DFT results

According to r2SCAN0, ferroelectric LiNbO3 [R3c] has a static dielectric constant κ of 33.1. Experimentally, it has a static permittivity of 28 (single crystal, along polar axis). At the PBE level, low-BaSi2O5 shows a static dielectric constant κ of 8.9. As measured, it has a static permittivity of 6.7 (polycrystal, 92% dense, Hakki-Coleman resonator). According to HSE06+D3, orthorhombic ZnHo2BaO5 [Pnma] has a static dielectric constant κ of 17.4. In experiments on it, the static permittivity is 17.2 (ceramic, at 9.8 GHz). According to HSE06, brucite Mg(OH)2 [P-3m1] has a static dielectric constant κ of 6.5. Measurements on it find a static permittivity of 7 (powder). At the BLYP level, rock-salt RbI shows a static dielectric constant κ of 6.2. As measured, it has a static permittivity of 5 (NaCl structure, 350 K). At the r2SCAN level, double perovskite NbInSr2O6 [P21/c] shows a static dielectric constant κ of 24.8. Experimentally, NbInSr2O6 (phase not stated) has a static permittivity of 26 (ceramic, microwave frequency). At the RPBE level, sanmartinite (WZnO4) (remark: it relaxed far from the starting structure) shows a static dielectric constant κ of 11.2. As measured, WZnO4 (P2/c) has a static permittivity of 15 (microwave permittivity). At the PBE0 level, stibnite Sb2S3 [Pnma] shows a static dielectric constant κ of 80.6. In experiments on Sb2S3 (Pnma), the static permittivity is 180 (along c).